When a randomly substituted solid solution of LaScxRh1−xO3 (x = 0.75) in Pnma is calculated with HSE06 hybrid DFT, the theoretical band gap with SOC is 3.43 eV. We ran HSE06 hybrid DFT on a randomly substituted solid solution of (GaxAl1−x)2O3 (x = 0.896) in R-3c and found that its theoretical band gap with SOC is 4.87 eV, its theoretical Eg (direct) is 5.13 eV and its theoretical Eg bowing factor is 1.41 eV. We ran HSE06 hybrid DFT on a random alloy of Ag0.733Cu0.267AlO2 in R-3m and found that its theoretical band gap with SOC is 2.86 eV. We ran HSE06 hybrid DFT on a randomly substituted solid solution of CuGa(S1−xSex)2 (x = 0.25) in I-42d and found that its theoretical band gap with SOC is 1.92 eV and its theoretical Eg bowing factor is 0.12 eV. Experiment gives undoped CuGaS1.5Se0.5 (alloy, I-42d) an optical gap of 2.14 eV (absorption). We ran HSE06 hybrid DFT on a randomly substituted solid solution of (LuxIn1−x)2Si2O7 (x = 0.75) in C2/m and found that its theoretical band gap with SOC is 5.58 eV, its theoretical Eg bowing factor is 2.32 eV and its bowing parameter b (with SOC) is 2.40 eV. We ran r2SCAN meta-GGA on Ta3S2 in Aem2 and found that its theoretical band gap with SOC is 0.00 eV. When a randomly substituted solid solution of SnSe1−xTex (x = 0.1) in Pnma is calculated with HSE06 hybrid DFT, the theoretical band gap with SOC is 0.99 eV and the theoretical Eg (direct) is 1.33 eV. In experiments on undoped SnSe0.9Te0.1 (alloy, Pnma), the band gap is 0.76 eV (95% dense, UV-Vis-NIR reflectance). When a random alloy of Hf0.875Ti0.125O2 in P21/c is calculated with HSE06 hybrid DFT, the theoretical band gap with SOC is 4.40 eV. When a randomly substituted solid solution of ZnSe1−xSx (x = 0.891) in F-43m is calculated with HSE06 hybrid DFT, the theoretical band gap with SOC is 3.18 eV, the theoretical Eg bowing factor is 0.50 eV and the bowing parameter b (with SOC) is 0.59 eV. We ran HSE06 hybrid DFT on a randomly substituted solid solution of HfSe1.5S1.5 in P21/m and found that its theoretical band gap with SOC is 1.53 eV, its theoretical Eg (direct) is 1.69 eV and its theoretical Eg bowing factor is 0.30 eV. We ran HSE06 hybrid DFT on a randomly substituted solid solution of Sc3.875Al0.125C3 in I-43d and found that its theoretical band gap with SOC is 1.08 eV, its theoretical Eg (direct) is 1.10 eV and its theoretical Eg bowing factor is 9.26 eV. When a randomly substituted solid solution of Te(O1−xSx)2 (x = 0.125) in P41212 is calculated with HSE06 hybrid DFT, the theoretical band gap with SOC is 2.98 eV.